Simulation summary

HSE06 gives monoclinic Sc₅YN₆ (C2/m) an ε∞ of 8.40, a n of 2.90, a double refraction of 0.006, a below-bandgap Fresnel reflectance of 0.237 and an electronic polarizability αe of 24.3 Å³ per formula unit.
r²SCAN predicts that monoclinic Sn₃Ba₂O₈ (C2/m) has an ε∞ of 3.53, an ε_ion of 6.38, a n of 1.88, a double refraction of 0.084, a below-bandgap Fresnel reflectance of 0.093 and an electronic polarizability αe of 23.0 Å³ per formula unit.
HSE06 gives tetragonal Ga₂TeS₄ (I4/m) an ε∞ of 7.02, a n of 2.65, a double refraction of 0.431, a below-bandgap Fresnel reflectance of 0.204 and an electronic polarizability αe of 25.7 Å³ per formula unit.
r2SCAN and r2SCAN+rVV10 predicts that rhombohedral Er₂Cs₃Br₉ (R-3c) has an ε∞ of 3.13, an ε_ion of 3.58, a n of 1.77, a double refraction of 0.003, a below-bandgap Fresnel reflectance of 0.077 and an electronic polarizability αe of 49.3 Å³ per formula unit.
r2SCAN and r2SCAN+rVV10 gives NH4CdCl3 (Pnma) (remark: has imaginary modes) an ε∞ of 3.04, a n of 1.74, a double refraction of 0.037, a below-bandgap Fresnel reflectance of 0.073, an electronic polarizability αe of 12.6 Å³ per formula unit and a maximum polar LO phonon wavenumber of 3429 cm^-1. As measured, it has a refractive index of 1.748 (powder, at 589 nm, greatest principal value, grain immersion in white light).
r2SCAN and r2SCAN+rVV10 predicts that Bi4Se5S (C2/m) (remark: has imaginary modes) has an ε∞ of 17.5, a n of 4.18, a double refraction of 0.948, a below-bandgap Fresnel reflectance of 0.377, an electronic polarizability αe of 60.0 Å³ per formula unit and a maximum polar LO phonon wavenumber of 215 cm^-1.
r²SCAN gives Ge3SiO8 (P3221) an ε∞ of 2.79, an ε_ion of 2.76, a n of 1.67, a double refraction of 0.022, a below-bandgap Fresnel reflectance of 0.063 and an electronic polarizability αe of 14.2 Å³ per formula unit.
r2SCAN and r2SCAN+rVV10 gives beta-potassium ditelluride an ε∞ of 4.64, an ε_ion of 2.13, a n of 2.15, a double refraction of 0.529, a below-bandgap Fresnel reflectance of 0.134 and an electronic polarizability αe of 21.3 Å³ per formula unit.
HSE06 gives triclinic C₈H₁₁NO₇ (P-1) an ε∞ of 2.74, a n of 1.66, a double refraction of 0.350, a below-bandgap Fresnel reflectance of 0.061 and an electronic polarizability αe of 19.4 Å³ per formula unit.
r²SCAN gives tetragonal ZnNaAs (P4/nmm) an ε∞ of 9.25, an ε_ion of 8.11, a n of 3.04, a double refraction of 0.551, a below-bandgap Fresnel reflectance of 0.255 and an electronic polarizability αe of 10.6 Å³ per formula unit.
HSE06 gives monoclinic Ge₂SiS₄ (P2₁/c) an ε∞ of 5.98, a n of 2.45, a double refraction of 0.163, a below-bandgap Fresnel reflectance of 0.176 and an electronic polarizability αe of 24.3 Å³ per formula unit.
r2SCAN and HSE06 gives trigonal YCu₃O₆H₆Cl₃ (P-3m1) an ε∞ of 3.25, an ε_ion of 10.3, a n of 1.80, a double refraction of 0.010, a below-bandgap Fresnel reflectance of 0.082 and an electronic polarizability αe of 22.7 Å³ per formula unit.
HSE06 predicts that monoclinic VNaCs₂F₆ (C2/m) has an ε∞ of 2.24, a n of 1.50, a double refraction of 0.006, a below-bandgap Fresnel reflectance of 0.039 and an electronic polarizability αe of 12.0 Å³ per formula unit.
HSE06 predicts that alpha-platinum(IV) oxide (P6₃mc) has an ε∞ of 6.71, a n of 2.59, a double refraction of 1.110, a below-bandgap Fresnel reflectance of 0.196 and an electronic polarizability αe of 5.44 Å³ per formula unit.
HSE06 gives monoclinic ErTaO₄ (erbium tantalate) (P2/c) an ε∞ of 4.11, a n of 2.03, a double refraction of 0.081, a below-bandgap Fresnel reflectance of 0.115 and an electronic polarizability αe of 8.73 Å³ per formula unit.
r²SCAN gives rhombohedral ErRbO₂ (R-3m) an ε∞ of 3.45, an ε_ion of 10.6, a n of 1.86, a double refraction of 0.094, a below-bandgap Fresnel reflectance of 0.090 and an electronic polarizability αe of 7.12 Å³ per formula unit.
r2SCAN and r2SCAN+rVV10 gives triclinic SnAu₂K₂S₄ (P-1) an ε∞ of 4.71, an ε_ion of 4.05, a n of 2.17, a double refraction of 0.213, a below-bandgap Fresnel reflectance of 0.136 and an electronic polarizability αe of 31.4 Å³ per formula unit.
HSE06 gives KF (Pm-3m) an ε∞ of 2.06, a n of 1.44, a double refraction of 0.000, a below-bandgap Fresnel reflectance of 0.032 and an electronic polarizability αe of 2.01 Å³ per formula unit. Experiment gives KF (cubic, Fm-3m) a refractive index of 1.352. Experiment gives KF (phase not stated) an electronic permittivity of 1.85 (4 K).
HSE06 predicts that cubic MgLi₂Si (P-43m) has an ε∞ of 14.3, a n of 3.78, a double refraction of 0.000, a below-bandgap Fresnel reflectance of 0.339 and an electronic polarizability αe of 12.5 Å³ per formula unit.
r2SCAN and r2SCAN+rVV10 gives CuIn5Se4S4 (P-42m) an ε∞ of 7.44, an ε_ion of 4.15, a n of 2.73, a double refraction of 0.070, a below-bandgap Fresnel reflectance of 0.215 and an electronic polarizability αe of 58.8 Å³ per formula unit.
HSE06 gives Y4N2S3 (C2/m) an ε∞ of 5.53, a n of 2.35, a double refraction of 0.070, a below-bandgap Fresnel reflectance of 0.163 and an electronic polarizability αe of 27.5 Å³ per formula unit.
r²SCAN gives Mg2V2O7 (C2/m) an ε∞ of 4.05, an ε_ion of 36.4, a n of 2.01, a double refraction of 0.241, a below-bandgap Fresnel reflectance of 0.113 and an electronic polarizability αe of 16.0 Å³ per formula unit.
r²SCAN predicts that tetragonal CdHgMg₂S₄ (I-42m) has an ε∞ of 5.02, an ε_ion of 4.32, a n of 2.24, a double refraction of 0.029, a below-bandgap Fresnel reflectance of 0.146 and an electronic polarizability αe of 26.4 Å³ per formula unit.
HSE06 predicts that orthorhombic IrGeP (Pmn2₁) has an ε∞ of 17.0, a n of 4.12, a double refraction of 0.570, a below-bandgap Fresnel reflectance of 0.372 and an electronic polarizability αe of 9.60 Å³ per formula unit.
HSE06 predicts that orthorhombic MgSe₂O₅ (magnesium diselenite) (Pbcn) has an ε∞ of 3.32, a n of 1.82, a double refraction of 0.027, a below-bandgap Fresnel reflectance of 0.085 and an electronic polarizability αe of 11.2 Å³ per formula unit.
HSE06 predicts that cubic SiAs₄Se₈ (F-43m) has an ε∞ of 12.3, a n of 3.50, a double refraction of 0.000, a below-bandgap Fresnel reflectance of 0.309 and an electronic polarizability αe of 61.2 Å³ per formula unit.
r²SCAN gives rhombohedral Tb(HCO₂)₃ (terbium(III) formate) (R3m) an ε∞ of 2.97, an ε_ion of 4.13, a n of 1.72, a double refraction of 0.014, a below-bandgap Fresnel reflectance of 0.070 and an electronic polarizability αe of 11.7 Å³ per formula unit.
HSE06 predicts that monoclinic HfMnCa₂O₆ (P2₁/c) has an ε∞ of 4.88, a n of 2.21, a double refraction of 0.016, a below-bandgap Fresnel reflectance of 0.142 and an electronic polarizability αe of 15.5 Å³ per formula unit.
r2SCAN and r2SCAN+rVV10 gives Si2TeSe3 (Cm) an ε∞ of 5.28, an ε_ion of 1.27, a n of 2.30, a double refraction of 0.528, a below-bandgap Fresnel reflectance of 0.155 and an electronic polarizability αe of 25.3 Å³ per formula unit.
HSE06 gives cotunnite-type CaH2 (Pnma) an ε∞ of 4.04, a n of 2.01, a double refraction of 0.041, a below-bandgap Fresnel reflectance of 0.113 and an electronic polarizability αe of 4.25 Å³ per formula unit.
r2SCAN+U and HSE06 predicts that orthorhombic FeCoNiO₄ (Imma) has an ε∞ of 5.76, an ε_ion of 4.16, a n of 2.40, a double refraction of 0.185, a below-bandgap Fresnel reflectance of 0.170 and an electronic polarizability αe of 10.1 Å³ per formula unit.
HSE06 gives rhombohedral MoV₂TaO₆ (R3) an ε∞ of 6.49, a n of 2.55, a double refraction of 0.081, a below-bandgap Fresnel reflectance of 0.190 and an electronic polarizability αe of 17.4 Å³ per formula unit.